| compound | space group | system | method | remark | result | experiment |
|---|---|---|---|---|---|---|
| rhombohedral Ba3Lu4O9 | R32 | - | HSE06 hybrid DFT | - | computed smallest direct gap 4.774 eV | Ba3Lu4O9 (R3): band gap = 5.64 eV (powder, diffuse reflectance) |
| 2H delafossite copper aluminum oxide | - | (11-20) in-plane biaxial strain of +1% | PET-OMat-S (machine-learned potential) | - | energy relative to the unstrained cell 2.781 meV/atom; mean in-plane stress, positive in tension 4.277 GPa | - |
| trigonal CsHgBiF6 | P312 | - | DFT (PBEsol) | doubtful | mean electron mass 6.13 m_e | - |
| InGa5B2Sb8 | R3m | -2% uniaxial strain along [11-20] | MACE-MPA-0+D3(BJ) (machine-learned potential) | - | volume 26.4 Å³/atom | - |
| MgHg2Zn2Se5 | I-4m2 | - | vdW-DF-cx | - | volume 26.0 Å³/atom | - |
| rhombohedral Ti2AlC | R3m | - | r2SCAN meta-GGA | - | density of states within about 0.2 eV of the Fermi level 0.338 states/eV per atom; mean Fermi velocity 4.337 10⁵ m/s; Drude plasma energy (mean over directions) 3.590 eV; Drude plasma energy (in the basal plane) 4.283 eV; Drude plasma energy (along c) 1.404 eV; resistivity times mean free path, ρλ (mean over directions) 19.22 10⁻¹⁶ Ω m² | - |
| Pb2Sb2O4BrCl | Amm2 | +0.8% uniaxial strain along [001] | sX-LDA | - | computed band gap 2.56 eV | - |
| orthorhombic ScV2N | Cmmm | - | DFT-LDA | - | volume 12.4 Å³/atom | - |
| monoclinic Fe2O5 | C2/m | - | HSE03 | not the ground state | density of states within about 0.2 eV of the Fermi level 0.161 states/eV per atom; spin polarisation near the Fermi level 9.91 %; largest spin moment on one atom 2.836 μB | - |
| cubic krypton | Pm-3n | - | r2SCAN+D3(BJ) | - | volume 49.4 Å³/atom | - |
| tetragonal lithium gallium selenide | P-4m2 | - | PET-MAD-S 1.6+D3(BJ) (machine-learned potential) | - | lowest optical phonon at the zone centre (negative if imaginary) 79.15 cm⁻¹; mean lattice thermal conductivity at 300 K 18.67 W/(m K); lattice thermal conductivity across the c axis at 300 K 22.66 W/(m K); lattice thermal conductivity along the c axis at 300 K 10.70 W/(m K); mean lattice thermal conductivity at 300 K with a single isotope of each element 19.72 W/(m K) | - |
| hexagonal YZrNi4Ga2 | P-6m2 | - | DFT-LDA | - | energy of formation -0.62 eV/atom | - |
| hexagonal BaZnGe | P63/mmc | (0001) in-plane biaxial strain of +2.4% | HSEsol | - | lowest optical phonon at the zone centre (negative if imaginary) 66.66 cm⁻¹ | - |
| orthorhombic Mg2CdSc6Hg3 | Cmmm | - | HSE06 hybrid DFT | - | density of states within about 0.4 eV of the Fermi level 0.596 states/eV per atom | - |
| rhombohedral tellurium disulfide | R-3m | - | rVV10 | - | lowest optical phonon at the zone centre (negative if imaginary) 65.66 cm⁻¹ | - |
| Ba2MgS2Cl2 | I4/mmm | - | DFT (PBEsol) | - | lowest optical phonon at the zone centre (negative if imaginary) 35.51 cm⁻¹; mean electronic relative permittivity 4.152; long-wavelength refractive index (mean over directions) 2.038 | - |
| WO3 | P4/nmm | +4.5% shear strain between [001] and [110] | PET-OMat-S (machine-learned potential) | - | lowest optical phonon at the zone centre (negative if imaginary) -31.80 cm⁻¹ | - |
| tetragonal BaSrCu | I4mm | - | WC | - | density of states within about 0.2 eV of the Fermi level 1.099 states/eV per atom; mean Fermi velocity 3.337 10⁵ m/s | - |
| monoclinic Cd2Zr3O8 | C2/m | - | r2SCAN+D3(BJ)-ATM | doubtful | hole mass (harmonic mean over directions) 1.781 m_e | - |
| tetragonal Pb2VO4 | I4/mmm | - | r2SCAN meta-GGA | - | computed band gap 0.00 eV | - |
| hexagonal Ba3As2Sb | P-62m | - | PET-OMAD-S+D3(BJ) (machine-learned potential) | - | shear modulus (Hill average) 15.25 GPa; Young's modulus (Hill average) 40.07 GPa; elastic constant C11 55.20 GPa; elastic constant C12 31.81 GPa; elastic constant C13 25.53 GPa; elastic constant C33 48.69 GPa | - |
| tetragonal B5N4As | I-4 | - | HSE06 hybrid DFT | doubtful | mean electron mass 0.34 m_e | - |
| cubic In4BiSb3 | P-43m | +2.4% [001] uniaxial strain, lateral dimensions fixed | DFT (PBEsol) | - | lowest optical phonon at the zone centre (negative if imaginary) 31.85 cm⁻¹ | - |
| triclinic AlInGa4P4Sb2 | P1 | - | DFT-LDA | - | computed band gap 0.56 eV | - |
| rhombohedral MgFeF6 | R-3 | - | r2SCAN meta-GGA | without LO-TO splitting | top optical phonon 614 cm-1 | - |
| HgSnSe | Cmme | - | r2SCAN meta-GGA | doubtful: it includes the strain energy of another functional's geometry | energy of formation -0.26 eV/atom | - |
| tetragonal Ga2AlBAs4 | P-42m | - | GFN1-xTB (tight binding) | - | shear modulus (Hill average) 35.11 GPa; Young's modulus (Hill average) 90.68 GPa; elastic constant C11 109.5 GPa; elastic constant C12 54.56 GPa; elastic constant C13 54.57 GPa; elastic constant C33 105.5 GPa | - |
| Cs2CdBr | Cmcm | - | optB88-vdW | - | volume 52.0 Å³/atom | - |
| cubic IrSbTe | P213 | - | HSE06 hybrid DFT | - | lattice constant a 6.407 Å; density 11.15 g/cm³; mean distance to the nearest neighbour 2.651 Å; mean distance from Ir to its 6 nearest neighbours 2.655 Å | a = 6.397 Å (pyrite type, 298 K, ordered), density = 11.2 g/cm³ (pyrite type, 298 K, ordered, X-ray density) |
| Sc3In3Sn2GeAl3 | P-1 | - | PET-OMat-S (machine-learned potential) | - | bulk modulus 68 GPa | - |
| rhombohedral TaNb4 | R-3m | - | DFT (PBEsol) | - | elastic constant C33 235.0 GPa; elastic constant C44 53.85 GPa; Poisson's ratio (Hill average) 0.396; longitudinal speed of sound in a polycrystal 4.823 km/s; transverse speed of sound in a polycrystal 2.004 km/s; elastic Debye temperature 259.8 K | Nb0.8Ta0.2 (alloy, Im-3m): Debye temperature = 257 K (calorimetric, low-temperature specific heat) |
| orthorhombic BaMg2O3 | Immm | (100) in-plane biaxial strain of +1.6% | DFT (PBEsol) | - | lowest optical phonon at the zone centre (negative if imaginary) 100.2 cm⁻¹; mean lattice thermal conductivity at 300 K 8.078 W/(m K); mean lattice thermal conductivity at 300 K with a single isotope of each element 8.219 W/(m K) | - |